DFT (PBE) run on Sn7Ge3Si2 in P3m1 finished: a-axis lattice constant = 4.414 Å, c-axis length = 21.65 Å
DFT (PBE) run on CsCl-type ZrRu finished: a-axis lattice constant = 3.270 Å, mass density = 9.132 g/cm³, average distance from each atom to its closest neighbor = 2.832 Å, mean bond length at the Zr site for 8-fold coordination = 2.832 Å [experiment: a = 3.25 Å (CsCl type)]
DFT (r2SCAN) run on niobium iron antimonide (NbFeSb) in F-43m finished: a-axis lattice constant = 5.923 Å, mass density = 8.647 g/cm³, average distance from each atom to its closest neighbor = 2.565 Å, separation of the closest pair of atoms = 2.565 Å [experiment: a = 5.95 Å (half-Heusler, ceramic)]
DFT (PBE) run on Ti2CdPb in Pmmm, Al substituting for Cd, 1 in 8 finished: a-axis lattice constant = 3.074 Å, lattice parameter b = 4.232 Å, c-axis length = 6.071 Å, doped-site bond distance d_avg, averaged over the 12 nearest neighbours = 2.975 Å, volume change per atom = -0.654 %